Simulation summary

Hf3ScAs2 (P-4m2) by rSCAN => electronic density of states near the Fermi level (within about 0.2 eV) 0.687 states/eV per atom
ScAuGa (P-62m) by SCAN => electronic density of states near the Fermi level (within about 0.2 eV) 0.217 states/eV per atom
SrCoCuZn (R3m), using the SrPdCuZn cell parameters by LDA => electronic density of states near the Fermi level (within about 0.2 eV) 0.951 states/eV per atom, mean carrier speed at the Fermi energy 2.478 10⁵ m/s, electron spin polarization in an energy window around EF -36.13 %, max. atomic spin moment ms 0.602 μ_B
Ir2Te (P63/mmc) by r²SCAN => electronic density of states near the Fermi level (within about 0.2 eV) 0.850 states/eV per atom, shear modulus (VRH average) 61.76 GPa, E_VRH 167.9 GPa, C11 273.0 GPa, C12 169.4 GPa, C13 156.7 GPa
TiRu4Ge3 (I4/mmm) by rev-vdW-DF2 => electronic density of states near the Fermi level (within about 0.2 eV) 0.159 states/eV per atom
TiCu2Al (Fm-3m), -1.2% equibiaxial strain in (111) by TM => electronic density of states near the Fermi level (within about 0.2 eV) 0.411 states/eV per atom, mean carrier speed at the Fermi energy 5.101 10⁵ m/s
YTiVIr2 (I-4m2) by HSE06 => electronic density of states near the Fermi level (within about 0.2 eV) 0.496 states/eV per atom, shear modulus (VRH average) 55.67 GPa, E_VRH 151.0 GPa, C11 250.8 GPa, C12 133.4 GPa, C13 137.0 GPa
A15 V3Au by LDA => electronic density of states near the Fermi level (within about 0.2 eV) 1.760 states/eV per atom
IrNiCuAl (P4mm) by r2SCAN+rVV10 => electronic density of states near the Fermi level (within about 0.2 eV) 0.636 states/eV per atom, mean carrier speed at the Fermi energy 3.321 10⁵ m/s
Ti3Pb5 (Pmmm) by r²SCAN => electronic density of states near the Fermi level (within about 0.2 eV) 0.593 states/eV per atom
Hf4BN3 (Pm-3m) by vdW-DF3-opt1 => electronic density of states near the Fermi level (within about 0.2 eV) 0.281 states/eV per atom, shear modulus (VRH average) 177.0 GPa, E_VRH 432.1 GPa, C11 559.7 GPa, C12 107.0 GPa, C44 150.0 GPa
TiNi2Si6 (P-3m1), -3% biaxial (0001) strain at constant perpendicular cell length by TASK => electronic density of states near the Fermi level (within about 0.2 eV) 0.285 states/eV per atom
HfMnRhNi (F-43m) by OFR2 => electronic density of states near the Fermi level (within about 0.2 eV) 0.796 states/eV per atom, mean carrier speed at the Fermi energy 3.880 10⁵ m/s, electron spin polarization in an energy window around EF -8.84 %, max. atomic spin moment ms 3.816 μ_B
HgInSb (C2/m) by r²SCAN => electronic density of states near the Fermi level (within about 0.2 eV) 0.370 states/eV per atom
Mo4AlGeC2 (P-6m2) by vdW-DF3-opt2 => electronic density of states near the Fermi level (within about 0.2 eV) 0.565 states/eV per atom
Pd2Cu3In2 (C2/m) by r²SCAN => electronic density of states near the Fermi level (within about 0.2 eV) 0.286 states/eV per atom, shear modulus (VRH average) 29.06 GPa, E_VRH 81.27 GPa, ν_VRH 0.398, polycrystalline longitudinal sound velocity 4.159 km s⁻¹, isotropic aggregate VS 1.710 km s⁻¹
HNiS2 (Pmn21) by LAK => electronic density of states near the Fermi level (within about 0.2 eV) 0.187 states/eV per atom
Ni5GaSe2 (I4/mmm), -1% equibiaxial strain in (001) by vdW-DF-cx => electronic density of states near the Fermi level (within about 0.2 eV) 0.511 states/eV per atom
UBi (Pm-3m) by HSE06 => electronic density of states near the Fermi level (within about 0.2 eV) 0.681 states/eV per atom, electron spin polarization in an energy window around EF 52.04 %, max. atomic spin moment ms 2.825 μ_B [experimental value: UBi (Fm-3m): ordered moment = 3 μB (for U)]
TaSn2S6 (R-3), +0.75% shear strain between [11-20] and [0001] by r2SCAN+rVV10 => electronic density of states near the Fermi level (within about 0.2 eV) 0.222 states/eV per atom, strain energy per atom 0.036 meV/atom, σ_shear 0.068 GPa
MoWCo4Ni2 (Cmmm), +2.4% biaxial (010) strain at constant perpendicular cell length by BLYP => electronic density of states near the Fermi level (within about 0.2 eV) 1.231 states/eV per atom
ScAuTe2 (R-3m) by r²SCAN => electronic density of states near the Fermi level (within about 0.2 eV) 0.079 states/eV per atom
Nb3W5 (Im-3m), -1.2% equibiaxial strain in (001) by MS-PBEl => electronic density of states near the Fermi level (within about 0.2 eV) 0.457 states/eV per atom
CoNi3Sn2 (P-3m1) by r2SCAN+rVV10 => electronic density of states near the Fermi level (within about 0.2 eV) 0.670 states/eV per atom
Co2PtAl4 (R-3m) by HSE06 => electronic density of states near the Fermi level (within about 0.2 eV) 0.263 states/eV per atom, shear modulus (VRH average) 102.9 GPa, E_VRH 256.9 GPa, C11 321.8 GPa, C12 101.0 GPa, C13 97.86 GPa
ZrPdAuIn (F-43m), -1% equibiaxial strain in (111) by HSE06 => electronic density of states near the Fermi level (within about 0.2 eV) 0.315 states/eV per atom, mean carrier speed at the Fermi energy 7.845 10⁵ m/s
PuCo2 (Fd-3m) by PBEsol+SOC (remark: doubtful: the run may have ended in a false, metastable or unconverged electronic or spin state) => electronic density of states near the Fermi level (within about 0.2 eV) 3.185 states/eV per atom, max. atomic spin moment ms 0.025 μ_B
PNO2H6 (C2/m) by rev-vdW-DF2 => electronic density of states near the Fermi level (within about 0.2 eV) 0.539 states/eV per atom
Pt3Au (Cmmm) by LAK => electronic density of states near the Fermi level (within about 0.2 eV) 1.091 states/eV per atom, mean carrier speed at the Fermi energy 4.158 10⁵ m/s
Sc3Ni2Hg (P4/mmm) by LAK => electronic density of states near the Fermi level (within about 0.2 eV) 0.667 states/eV per atom
Nb4Ag (I4/m) by r²SCAN => electronic density of states near the Fermi level (within about 0.2 eV) 0.833 states/eV per atom, shear modulus (VRH average) 50.69 GPa, E_VRH 137.4 GPa, C11 222.3 GPa, C12 113.4 GPa, C13 130.8 GPa
TaRuCoGa (F-43m), -1% equibiaxial strain in (111) by LDA (VWN) => electronic density of states near the Fermi level (within about 0.2 eV) 0.727 states/eV per atom, mean carrier speed at the Fermi energy 2.494 10⁵ m/s, electron spin polarization in an energy window around EF 21.07 %, max. atomic spin moment ms 0.544 μ_B